Calculations on BiSiI (space group P3m1) with HSE06 yield a calculated direct band gap of 0.75 eV.

Calculations on Na<sub>2</sub>RuZnH<sub>6</sub> (space group Fm-3m, #225) with r²SCAN yield a calculated direct band gap of 0.63 eV.

Calculations on K<sub>2</sub>PtF<sub>6</sub> (space group Pnnm, #58) with r²SCAN+rVV10 yield a calculated direct band gap of 3.18 eV.

Calculations on Li<sub>3</sub>TeI (space group P-3m1, #164) with HSE06 yield a calculated direct band gap of 2.99 eV.

With r²SCAN, we obtain for RaBaPtTe (space group F-43m) a calculated direct band gap of 1.42 eV.

With HSE06, we obtain for Li<sub>6</sub>Mg<sub>6</sub>Ge<sub>4</sub>Se<sub>13</sub> (space group I-43m, #217) a calculated direct band gap of 3.15 eV.

Calculations on CuTaRe<sub>2</sub>S<sub>4</sub> (space group P-1, #2) with r²SCAN yield a calculated direct band gap of 1.29 eV.

Calculations on CaLa<sub>2</sub>S<sub>3</sub>F<sub>2</sub> (space group R-3m, #166) with r²SCAN yield a calculated direct band gap of 2.70 eV.

With HSE06, we obtain for NbOBr<sub>2</sub>F (space group Cmcm, #63) a calculated direct band gap of 1.84 eV.

With HSE06, we obtain for Cs<sub>3</sub>IrF<sub>6</sub> (space group P-1, #2) a calculated direct band gap of 4.38 eV.

With HSE06, we obtain for ScAlCO (space group R-3m, #166) a calculated direct band gap of 2.42 eV.

With HSE06, we obtain for TaSbO5 (space group Cc) a calculated direct band gap of 4.14 eV.

As measured, BaIBr (Pnma) has a band gap of 5.58 eV (measured exciton peak). With HSE06, we obtain for BaIBr (space group Pnma) a calculated direct band gap of 4.44 eV.

In experiments on BaTiO3 (tetragonal, P4mm), the smallest direct gap is 3.13 eV (single crystal, 298 K, from k^2 extrapolation, optical absorption edge). Calculations on BaTiO3 (space group Amm2) with HSE06 yield a calculated direct band gap of 4.01 eV.

With HSE06, we obtain for YGaSe2 (space group R-3m) a calculated direct band gap of 1.86 eV.

With HSE06, we obtain for InGaO<sub>2</sub>Cl<sub>2</sub> (space group P2/c, #13) a calculated direct band gap of 4.62 eV.